DFT results

Task: estimate the r2SCAN result for YRuGa2 (Pnma, No. 62).
Answer: V/N 18.5 A^3/atom

Q: What does r2SCAN give for Cs2LaMg3F12 (R-3m)?
A: The V/N is 16.0 A^3/atom.

Task: estimate the r2SCAN result for Ru2Si (C2/m).
Answer: V/N 12.9 A^3/atom

Task: estimate the r2SCAN result for HoCo2In (Pmma).
Answer: V/N 17.8 A^3/atom

Q: What does r2SCAN give for Fe3Pt5 (Cmmm, No. 65)?
A: The V/N is 14.3 A^3/atom.

Q: What does r2SCAN give for SrIn6Ga2 (P4/mmm, No. 123)?
A: The V/N is 25.6 A^3/atom.

Task: estimate the r2SCAN result for Rb3SrPu2O9 (Cm, No. 8).
Answer: V/N 16.8 A^3/atom

Q: What does r²SCAN+rVV10 give for C9H7ClN2O2 (P-1, No. 2)?
A: The V/N is 10.6 A^3/atom.
Experiment gives it a volume of 11.33 Å³/atom (295 K, diffraction).

Q: What does r2SCAN give for Ni3Cu4Au2 (C2/m, No. 12)?
A: The V/N is 12.5 A^3/atom.

Task: estimate the r2SCAN result for MnFe3Pd12 (P4/mmm).
Answer: V/N 14.5 A^3/atom

Q: What does r2SCAN give for Li2Cr2TiS6 (C2/m, No. 12)?
A: The V/N is 17.2 A^3/atom.

Task: estimate the r2SCAN result for potassium selenate (Pnma, No. 62).
Answer: V/N 16.9 A^3/atom
In experiments on K2SeO4 (Pnma), the volume is 17.19 Å³/atom (diffraction).

Q: What does r2SCAN give for BaYMg2 (P4/mmm, No. 123)?
A: The V/N is 33.9 A^3/atom.

Q: What does r²SCAN+rVV10 give for Ba4GeSiS8 (Pmc21)?
A: The V/N is 26.4 A^3/atom.

Q: What does r2SCAN give for Mg3RhAu2In3 (P-62m)?
A: The V/N is 19.3 A^3/atom.

Task: estimate the r2SCAN result for Cr3Ni (Pm-3n, No. 223).
Answer: V/N 12.2 A^3/atom

Q: What does r²SCAN+rVV10 give for Sc2In3NpSe6 (C2/m, No. 12)?
A: The V/N is 26.5 A^3/atom.

Task: estimate the r2SCAN result for manganese mononitride (Pmmn, No. 59).
Answer: V/N 11.7 A^3/atom

Task: estimate the r2SCAN result for MgPt7 (Fm-3m, No. 225).
Answer: V/N 15.2 A^3/atom

Q: What does r²SCAN+rVV10 give for RbLiErCl5 (C2/c, No. 15)?
A: The V/N is 28.7 A^3/atom.

Task: estimate the r²SCAN+rVV10 result for Cs2SrCuCl6 (I4/mmm).
Answer: V/N 29.3 A^3/atom

Q: What does r²SCAN+U give for MnCrGeF6 (Cc, No. 9)?
A: The V/N is 15.6 A^3/atom.

Task: estimate the r²SCAN+rVV10 result for RaAsH (R3m, No. 160).
Answer: V/N 28.2 A^3/atom

Q: What does r2SCAN give for ScFeGa5 (P4/mmm, No. 123)?
A: The V/N is 16.2 A^3/atom.

Q: What does r2SCAN give for Nb4CuP (P4/mcc)?
A: The V/N is 15.8 A^3/atom.

Q: What does r²SCAN+rVV10 give for C8H24AlGe2P (P-1, No. 2)?
A: The V/N is 9.9 A^3/atom.

Q: What does r2SCAN give for Ca3Ni4In7 (C2/m, No. 12)?
A: The V/N is 20.8 A^3/atom.

Q: What does r2SCAN give for Ca4Au5Si2 (P2/m, No. 10)?
A: The V/N is 22.3 A^3/atom.

Q: What does r²SCAN+rVV10 give for C12H8B2I2 (C2/m, No. 12)?
A: The V/N is 12.4 A^3/atom.
When it is measured, the volume is 13.15 Å³/atom (293 K, diffraction).

Task: estimate the r2SCAN result for W2Fe3Ga2 (R3m).
Answer: V/N 13.2 A^3/atom

Task: estimate the r2SCAN result for IrPd2Zn8 (Immm, No. 71).
Answer: V/N 14.3 A^3/atom

Task: estimate the r²SCAN+rVV10 result for Ba14Cu2In4N7 (P2/m, No. 10).
Answer: V/N 29.1 A^3/atom
In experiments on it, the volume is 29.25 Å³/atom (293 K, diffraction).